DFT (r2SCAN) run on orthorhombic AsInNaSb₃ (Pnma), temperature: 300 finished: lattice thermal conductivity in its best direction at 300 K by the Boltzmann equation in r2SCAN = 1.71 W/(m K), mean lattice thermal conductivity with one isotope of each element at 300 K by the Boltzmann equation in r2SCAN = 0.85 W/(m K), share of the heat-carrying phonons' scattering that is by four-phonon collisions at 300 K by the Boltzmann equation in r2SCAN = 18.1 %, free path beyond which half of the heat is carried at 300 K by the Boltzmann equation in r2SCAN = 10.7 nm, lattice thermal conductivity along a at 300 K by the Boltzmann equation in r2SCAN = 0.42 W/(m K), lattice thermal conductivity along b at 300 K by the Boltzmann equation in r2SCAN = 1.71 W/(m K)
DFT (r2SCAN) run on cubic Ba₃S₈V₂ (I4̄3d), temperature: 300 finished: lattice thermal conductivity in its best direction at 300 K by the Boltzmann equation in r2SCAN = 0.37 W/(m K), mean lattice thermal conductivity with one isotope of each element at 300 K by the Boltzmann equation in r2SCAN = 0.38 W/(m K), share of the heat-carrying phonons' scattering that is by four-phonon collisions at 300 K by the Boltzmann equation in r2SCAN = 15.0 %, free path beyond which half of the heat is carried at 300 K by the Boltzmann equation in r2SCAN = 6.8 nm, lattice thermal conductivity along a at 300 K by the Boltzmann equation in r2SCAN = 0.37 W/(m K), lattice thermal conductivity along b at 300 K by the Boltzmann equation in r2SCAN = 0.37 W/(m K)
DFT (r2SCAN) run on BeAl2SiP4 (I-4), temperature: 300 finished: lattice thermal conductivity in its best direction at 300 K by the Boltzmann equation in r2SCAN = 86.73 W/(m K), mean lattice thermal conductivity with one isotope of each element at 300 K by the Boltzmann equation in r2SCAN = 83.73 W/(m K), share of the heat-carrying phonons' scattering that is by four-phonon collisions at 300 K by the Boltzmann equation in r2SCAN = 5.6 %, free path beyond which half of the heat is carried at 300 K by the Boltzmann equation in r2SCAN = 370.3 nm, lattice thermal conductivity along a at 300 K by the Boltzmann equation in r2SCAN = 86.73 W/(m K), lattice thermal conductivity along b at 300 K by the Boltzmann equation in r2SCAN = 86.73 W/(m K)
DFT (r2SCAN) run on orthorhombic O₄SnZr (Cmmm), temperature: 300 finished: lattice thermal conductivity in its best direction at 300 K by the Boltzmann equation in r2SCAN = 39.30 W/(m K), mean lattice thermal conductivity with one isotope of each element at 300 K by the Boltzmann equation in r2SCAN = 30.31 W/(m K), share of the heat-carrying phonons' scattering that is by four-phonon collisions at 300 K by the Boltzmann equation in r2SCAN = 4.0 %, free path beyond which half of the heat is carried at 300 K by the Boltzmann equation in r2SCAN = 63.3 nm, lattice thermal conductivity along a at 300 K by the Boltzmann equation in r2SCAN = 25.36 W/(m K), lattice thermal conductivity along b at 300 K by the Boltzmann equation in r2SCAN = 23.70 W/(m K)
DFT (r2SCAN) run on cubic BiCoZr (F4̄3m) finished: lattice thermal conductivity in its best direction at 300 K by the Boltzmann equation in r2SCAN = 17.20 W/(m K)
DFT (r2SCAN) run on tetragonal lithium metaborate (LiBO₂) (I4̄2d), temperature: 300 finished: lattice thermal conductivity in its best direction at 300 K by the Boltzmann equation in r2SCAN = 37.74 W/(m K), mean lattice thermal conductivity with one isotope of each element at 300 K by the Boltzmann equation in r2SCAN = 36.37 W/(m K), share of the heat-carrying phonons' scattering that is by four-phonon collisions at 300 K by the Boltzmann equation in r2SCAN = 4.0 %, free path beyond which half of the heat is carried at 300 K by the Boltzmann equation in r2SCAN = 72.2 nm, lattice thermal conductivity along a at 300 K by the Boltzmann equation in r2SCAN = 33.91 W/(m K), lattice thermal conductivity along b at 300 K by the Boltzmann equation in r2SCAN = 33.91 W/(m K)
DFT (r2SCAN) run on tetragonal AgGaP₄Si₂ (I4̄), temperature: 300, grain: 50 finished: lattice thermal conductivity in its best direction at 300 K by the Boltzmann equation in r2SCAN = 17.11 W/(m K), mean lattice thermal conductivity with one isotope of each element at 300 K by the Boltzmann equation in r2SCAN = 16.43 W/(m K), share of the heat-carrying phonons' scattering that is by four-phonon collisions at 300 K by the Boltzmann equation in r2SCAN = 7.4 %, free path beyond which half of the heat is carried at 300 K by the Boltzmann equation in r2SCAN = 393.8 nm, lattice thermal conductivity along a at 300 K by the Boltzmann equation in r2SCAN = 17.11 W/(m K), lattice thermal conductivity along b at 300 K by the Boltzmann equation in r2SCAN = 17.11 W/(m K)
DFT (r2SCAN) run on cubic La₃O₁₂Sc₅ (Ia3̄d) finished: lattice thermal conductivity in its best direction at 300 K by the Boltzmann equation in r2SCAN = 3.78 W/(m K)
r²SCAN+rVV10 run on rhombohedral Al₄GeSb₄Sn (R3m), temperature: 300 finished: lattice thermal conductivity in its best direction at 300 K by the Boltzmann equation in r2SCAN = 38.24 W/(m K), mean lattice thermal conductivity with one isotope of each element at 300 K by the Boltzmann equation in r2SCAN = 35.66 W/(m K), share of the heat-carrying phonons' scattering that is by four-phonon collisions at 300 K by the Boltzmann equation in r2SCAN = 18.5 %, free path beyond which half of the heat is carried at 300 K by the Boltzmann equation in r2SCAN = 482.0 nm, lattice thermal conductivity along a at 300 K by the Boltzmann equation in r2SCAN = 38.24 W/(m K), lattice thermal conductivity along b at 300 K by the Boltzmann equation in r2SCAN = 38.24 W/(m K)
DFT (r2SCAN) run on BaSr2Nb4O8Te (P21/m), temperature: 300 finished: lattice thermal conductivity in its best direction at 300 K by the Boltzmann equation in r2SCAN = 12.32 W/(m K), mean lattice thermal conductivity with one isotope of each element at 300 K by the Boltzmann equation in r2SCAN = 8.61 W/(m K), share of the heat-carrying phonons' scattering that is by four-phonon collisions at 300 K by the Boltzmann equation in r2SCAN = 4.8 %, free path beyond which half of the heat is carried at 300 K by the Boltzmann equation in r2SCAN = 19.6 nm, lattice thermal conductivity along a at 300 K by the Boltzmann equation in r2SCAN = 12.32 W/(m K), lattice thermal conductivity along b at 300 K by the Boltzmann equation in r2SCAN = 11.82 W/(m K)
r²SCAN+rVV10 run on tetragonal AlGaSb₂ (I4̄2d) finished: lattice thermal conductivity in its best direction at 300 K by the Boltzmann equation in r2SCAN = 42.52 W/(m K)
DFT (r2SCAN) run on half-Heusler TaCoSn (F-43m), temperature: 300 finished: lattice thermal conductivity in its best direction at 300 K by the Boltzmann equation in r2SCAN = 23.22 W/(m K), mean lattice thermal conductivity with one isotope of each element at 300 K by the Boltzmann equation in r2SCAN = 23.74 W/(m K), share of the heat-carrying phonons' scattering that is by four-phonon collisions at 300 K by the Boltzmann equation in r2SCAN = 3.0 %, free path beyond which half of the heat is carried at 300 K by the Boltzmann equation in r2SCAN = 55.8 nm, lattice thermal conductivity along a at 300 K by the Boltzmann equation in r2SCAN = 23.22 W/(m K), lattice thermal conductivity along b at 300 K by the Boltzmann equation in r2SCAN = 23.22 W/(m K); vs expt.: thermal conductivity = 5.7 W/(m K) (300 K, less the electrons' part)
r²SCAN+D4 run on GeSiAs (R-3m), temperature: 300 finished: lattice thermal conductivity in its best direction at 300 K by the Boltzmann equation in r2SCAN = 55.51 W/(m K), mean lattice thermal conductivity with one isotope of each element at 300 K by the Boltzmann equation in r2SCAN = 42.31 W/(m K), share of the heat-carrying phonons' scattering that is by four-phonon collisions at 300 K by the Boltzmann equation in r2SCAN = 8.7 %, free path beyond which half of the heat is carried at 300 K by the Boltzmann equation in r2SCAN = 188.3 nm, lattice thermal conductivity along a at 300 K by the Boltzmann equation in r2SCAN = 55.51 W/(m K), lattice thermal conductivity along b at 300 K by the Boltzmann equation in r2SCAN = 55.51 W/(m K)
DFT (r2SCAN) run on tetragonal Mg₂N₄SiSn (I4̄2m) finished: lattice thermal conductivity in its best direction at 300 K by the Boltzmann equation in r2SCAN = 53.08 W/(m K)
DFT (r2SCAN) run on Si11As7 (P2/m), temperature: 300 finished: lattice thermal conductivity in its best direction at 300 K by the Boltzmann equation in r2SCAN = 50.11 W/(m K), mean lattice thermal conductivity with one isotope of each element at 300 K by the Boltzmann equation in r2SCAN = 24.45 W/(m K), share of the heat-carrying phonons' scattering that is by four-phonon collisions at 300 K by the Boltzmann equation in r2SCAN = 8.0 %, free path beyond which half of the heat is carried at 300 K by the Boltzmann equation in r2SCAN = 221.5 nm, lattice thermal conductivity along a at 300 K by the Boltzmann equation in r2SCAN = 13.49 W/(m K), lattice thermal conductivity along b at 300 K by the Boltzmann equation in r2SCAN = 50.11 W/(m K)
DFT (r2SCAN) run on tetragonal CdI₄Zn (I4₁cd), temperature: 300 finished: lattice thermal conductivity in its best direction at 300 K by the Boltzmann equation in r2SCAN = 0.23 W/(m K), mean lattice thermal conductivity with one isotope of each element at 300 K by the Boltzmann equation in r2SCAN = 0.18 W/(m K), share of the heat-carrying phonons' scattering that is by four-phonon collisions at 300 K by the Boltzmann equation in r2SCAN = 20.0 %, free path beyond which half of the heat is carried at 300 K by the Boltzmann equation in r2SCAN = 14.0 nm, lattice thermal conductivity along a at 300 K by the Boltzmann equation in r2SCAN = 0.16 W/(m K), lattice thermal conductivity along b at 300 K by the Boltzmann equation in r2SCAN = 0.16 W/(m K)